Formula & Symmetry & System & Theory & Remark & Result & experimental value \\
\hline
intermetallic NbAl3 & - & (100)-cut slab, around 8 angstroms thick, outermost aluminum swapped out for tungsten & PBE & - & density of states within about 0.2 eV of the Fermi energy 0.770 states/eV per atom & - \\
intermetallic FeNi2 & No. 139 & (110) surface plane, 3.6 Å thin film & PBE & - & density of states within about 0.2 eV of the Fermi energy 1.171 states/eV per atom; largest atomic spin magnetic moment 2.982 Bohr magnetons & - \\
L11 PtCu & No. 166 & (10-10) surface plane, 6.3 Å thin film & PW91 & - & density of states within about 0.2 eV of the Fermi energy 0.838 states/eV per atom & - \\
orthorhombic CrAs & - & - & LDA & - & density of states within about 0.2 eV of the Fermi energy 1.038 states/eV per atom; spin polarization ratio near the Fermi energy 18.83 %; largest atomic spin magnetic moment 1.887 Bohr magnetons & ordered moment = 1.7 μB (for Cr, by neutron diffraction) \\
intermetallic Ir2GaPb & No. 187 & - & PBE & doubtful & density of states within about 0.2 eV of the Fermi energy 0.441 states/eV per atom & - \\
zirconium tungsten nitride (ZrWN2) & No. 187 & - & PBE & - & density of states within about 0.2 eV of the Fermi energy 0.387 states/eV per atom; mean magnitude of the group velocity on the Fermi surface 6.039 10⁵ m/s & - \\
WReS2Te2 & No. 6 & nanosheet, 1L & LDA & - & density of states within about 0.2 eV of the Fermi energy 0.407 states/eV per atom & - \\
B20 ReSi & - & (001) surface plane, 4.8 Å thin film & r2SCAN+rVV10 & - & density of states within about 0.2 eV of the Fermi energy 0.546 states/eV per atom & - \\
nickel telluride (NiTe2) & - & (10-10)-cut slab, around 10 angstroms thick, outermost tellurium swapped out for phosphorus & PBEsol & - & density of states within about 0.2 eV of the Fermi energy 0.496 states/eV per atom & - \\
L12 Pt3Mn & Pm-3m & - & WC & - & density of states within about 0.2 eV of the Fermi energy 0.831 states/eV per atom; mean magnitude of the group velocity on the Fermi surface 4.027 10⁵ m/s; spin polarization ratio near the Fermi energy 24.71 %; largest atomic spin magnetic moment 3.804 Bohr magnetons & ordered moment = 3.6 μB (for Mn) \\
tantalum niobium germanide (Ta2NbGe6) & - & (001)-cut slab, film thickness ca. 14 Å, {0001} surface in the underlying hexagonal setting, Hf substitution at the outermost Ta positions & PBE & - & density of states within about 0.2 eV of the Fermi energy 0.517 states/eV per atom & - \\
gallium tin telluride (GaSnTe2) & No. 123 & (110) surface plane, 9.1 Å thin film & PBEsol & - & density of states within about 0.2 eV of the Fermi energy 0.379 states/eV per atom & - \\
GaAlNP & No. 160 & (11-20) surface plane, 5.2 Å thin film & PBE & - & density of states within about 0.2 eV of the Fermi energy 0.357 states/eV per atom & - \\
intermetallic Ti5Nb & No. 8 & (010) surface plane, 5.7 Å thin film & r2SCAN & - & density of states within about 0.2 eV of the Fermi energy 1.327 states/eV per atom & - \\
Ge3C & R3m & - & PBE & - & density of states within about 0.2 eV of the Fermi energy 0.147 states/eV per atom; mean magnitude of the group velocity on the Fermi surface 4.089 10⁵ m/s & - \\
CaFe2PAs & No. 107 & - & PBE & - & density of states within about 0.2 eV of the Fermi energy 0.461 states/eV per atom & - \\